First-principles data

According to DFT (PBEsol), LiInW2O8 (lithium indium tungstate) [P2] has an average of the 6 shortest interatomic distances from the Li site of 2.213 Å.
According to PBE+D3(BJ), In3GaS4 [P3m1] has an electron effective mass m* of 0.16 m_0.
At the PBE+D3(BJ) level, In3GaSe3S [P3m1] ((0001) biaxial strain, ε = -1.6%) shows an average volume per atom of 26.5 Å³/atom.
According to MACE-MPA-0 (machine-learned potential), HfZr2TiN4 [Pmm2] (+3% (001) biaxial strain, out-of-plane dimension fixed) has a strain energy of 36.28 meV/atom and a mean in-plane stress σ∥ (positive = tensile) of 15.71 GPa.
At the DFT (r2SCAN) level, Mg2HfTiO6 [Pmm2] shows a calculated energy gap of 3.29 eV.
According to SevenNet-0 (machine-learned potential), MgNiO2 [P3m1] has an elastic stiffness constant C44 of 69.05 GPa, a Poisson's ratio νH in the Hill approximation of 0.298, a longitudinal wave speed cL in a polycrystal of 7.073 km s⁻¹, a polycrystalline shear wave velocity of 3.795 km s⁻¹ and a ΘD (elastic) of 595.7 K.
According to HSE06@PBE, Cd2ZnCl6 [C2/m] ((010) biaxial strain, ε = -0.8%) has a calculated lowest direct bandgap of 5.014 eV.
According to DFT-LDA, KN3 (potassium azide) [P4/mmm] has an electron effective mass m* of 0.66 m_0.
According to PET-MAD-S 1.6 (machine-learned potential), AuIn2Sn2Sb [R3m] has an average volume per atom of 27.5 Å³/atom.
At the r2SCAN+rVV10 level, Sr2HfSnO6 [Fm-3m] shows a directionally averaged hole effective mass (harmonic mean) of 1.202 m_0.
According to DFT (PBEsol), Sr2TiZrO6 [Fm-3m] has a calculated lowest direct bandgap of 2.411 eV.
At the SevenNet-l3i5 (machine-learned potential) level, CrFe2 [Fmmm] (remark: doubtful: it relaxed to a cell whose proportions differ from the given one's by over 8%) shows a Voigt–Reuss–Hill shear modulus of 52.22 GPa and an aggregate Young's modulus Y (VRH) of 137.0 GPa.
At the DFT-LDA level, a nanosheet of NiO (nickel oxide) shows a total magnetic moment per atom of 0.45 Bohr magnetons per atom.
According to DFT (PBEsol), ScAlN2 [Pna2_1] ((100) biaxial strain, ε = -2.25%) (remark: doubtful) has a directionally averaged hole effective mass (harmonic mean) of 0.654 m_0.
According to rev-vdW-DF2, Ge2Ti2Te5 [P-3m1] (-0.75% biaxial strain in the (11-20) plane) has a unit-cell parameter a of 3.795 Å, a unit-cell parameter c of 18.40 Å, a ρ_calc of 6.324 g/cm^3, an average nearest-neighbor distance of 2.812 Å, a shortest Ge nearest-neighbour distance of 2.900 Å and a maximum first-shell Ge–neighbour separation r_max of 2.902 Å.
According to MS2, BaCaTi2O6 [P4mm] (remark: doubtful) has a directionally averaged hole effective mass (harmonic mean) of 1.587 m_0.
At the DFT (PBE) level, ScGaN2 [P4/mmm] (under an applied pressure of 6 GPa) shows a calculated energy gap of 0.00 eV.
At the DFT (PBEsol) level, B2 ruthenium monosilicide (remark: without LO-TO splitting) shows a highest optical phonon frequency at Γ of 238 cm⁻¹.
According to DFT (PBEsol), Ga3BAs4 [R3m] (constrained to the Ga3BP4 lattice) has a calculated lowest direct bandgap of 0.275 eV.
In the lab, unstrained AgBr (Fm-3m) shows an electron mass of 0.215 m_e. According to WC, rock-salt AgBr [Fm-3m] (+1% biaxial strain in the (111) plane) has an electron effective mass m* of 0.18 m_0.
At the PET-OMat-S (machine-learned potential) level, BiPCr2O6 [R3] (remark: not the ground state) shows a Voigt–Reuss–Hill shear modulus of 31.42 GPa, an aggregate Young's modulus Y (VRH) of 85.00 GPa, an elastic stiffness constant C11 of 195.5 GPa, an elastic stiffness constant C12 of 88.47 GPa, an elastic stiffness constant C13 of 42.29 GPa and an elastic stiffness constant C33 of 148.5 GPa.
At the DFT (PBEsol) level, ScCu2InO4 [P-3m1] shows a min. optical phonon freq. at Γ (imag. as negative) of 44.55 cm⁻¹.
At the DFT (PBE) level, Si2GeN4 [P21/m] (-1% uniaxial strain along [100]) shows an electron effective mass m* of 0.50 m_0.
According to PBE+D3(BJ), HfZrTa2S8 [P2/m] has a unit-cell parameter a of 6.009 Å, a unit-cell parameter b of 3.447 Å, a unit-cell parameter c of 11.50 Å, a ρ_calc of 6.193 g/cm^3, an average nearest-neighbor distance of 2.482 Å and a lattice parameter β (conventional cell) of 90.13 °.
At the DFT (PBE) level, Zr3Si3P8 [P-6] (at 10 GPa) shows a DOS within ~0.4 eV of EF of 0.389 states/eV per atom.
According to DFT (PBE), CoRu [R-3m] (remark: not the ground state) has a DOS within ~0.2 eV of EF of 1.379 states/eV per atom and a mean Fermi speed of 4.079 10⁵ m/s.
In experiments on CaTiO3 (orthorhombic perovskite, Pnma) at ambient pressure, the smallest direct gap is 3.5 eV (Gamma-Gamma, approximate). According to GW (G0W0@PBE), cubic CaTiO3 [Pm-3m] (at 1.5 GPa) has a calculated lowest direct bandgap of 3.900 eV.
According to PET-OMat-S (machine-learned potential), CsCl-type AgLi has a K0 of 39 GPa.
At the PBE+D3(BJ) level, PbZnI4 [P3m1] (+2.4% biaxial strain in the (0001) plane) shows a directionally averaged hole effective mass (harmonic mean) of 0.663 m_0, a strain energy of 5.309 meV/atom and a mean in-plane stress σ∥ (positive = tensile) of 0.967 GPa.
At the DFT (PBE) level, YInAl2O6 [R32] shows an average volume per atom of 10.3 Å³/atom.
According to DFT (r2SCAN), Ti2Ta2Ru5Al [Amm2] (uniaxial strain ε = -1% along [001]) has a calculated energy gap of 0.00 eV.
At the DFT (PBEsol) level, BeCd2Te3 [P3m1] shows an average volume per atom of 30.1 Å³/atom.